DFT results

We ran PBEsol on AlWCAs in P3m1 and found that its mean atomic volume is 16 A^3/atom. We ran SevenNet-0 (machine-learned potential) on WVC2 in P-6m2 and found that its mean atomic volume is 10 A^3/atom. When Ca2N in R-3m (+0.75% biaxial strain in the (0001) plane) is calculated with PBEsol, the mean atomic volume is 23 A^3/atom. As measured, unstrained Ca2N (R-3m) has a volume of 24.02 Å³/atom (298 K, diffraction). We ran r²SCAN on rock-salt YS in Fm-3m and found that its mean atomic volume is 21 A^3/atom. Experimentally, it has a volume of 20.65 Å³/atom (diffraction). When β-Sn in I41/amd (-0.8% biaxial strain in the (001) plane) is calculated with GFN1-xTB (tight binding), the mean atomic volume is 22 A^3/atom. When unstrained Sn (I41/amd) is measured, the volume is 27.06 Å³/atom (298 K, diffraction). We ran r²SCAN on antifluorite PtK2Cl6 and found that its mean atomic volume is 26 A^3/atom. As measured, it has a volume of 25.18 Å³/atom (98 K, diffraction). We ran PET-OMAD-S (machine-learned potential) on CsCl-type ScCu and found that its mean atomic volume is 17 A^3/atom. Experimentally, ScCu (Pm-3m) has a volume of 17.26 Å³/atom (diffraction). We ran PBE on ordered Hf0.25Ti0.75N in Cmmm and found that its mean atomic volume is 10 A^3/atom. We ran PET-OMAD-S (machine-learned potential) on LiBaAs in P-6m2 (at 1 GPa) and found that its mean atomic volume is 26 A^3/atom. When NiSi3P4 in I-42m ((001)-plane biaxial strain: -4.5%) is calculated with PBEsol, the mean atomic volume is 16 A^3/atom. In experiments on unstrained NiSi3P4 (I-42m), the volume is 17.22 Å³/atom (diffraction). When BAlP2 in P-4m2 is calculated with PET-OMAD-S (machine-learned potential), the mean atomic volume is 16 A^3/atom. We ran EAM (force field) on Mo2Ta in I4/mmm and found that its mean atomic volume is 16 A^3/atom. When 2H-CuScO2 in P63/mmc is calculated with PBEsol, the mean atomic volume is 13 A^3/atom. Experimentally, CuScO2 (P63/mmc) has a volume of 12.78 Å³/atom (11 K, diffraction). When AlCuAg in F-43m is calculated with r²SCAN, the mean atomic volume is 17 A^3/atom. When hexagonal WC in P-6m2 (uniaxial strain ∥ [0001]: -1.2%) is calculated with PBE, the mean atomic volume is 10 A^3/atom. Measurements on unstrained WC (P-6m2) find a volume of 10.32 Å³/atom (diffraction). When MoTi in Pm-3m is calculated with revPBE, the mean atomic volume is 16 A^3/atom.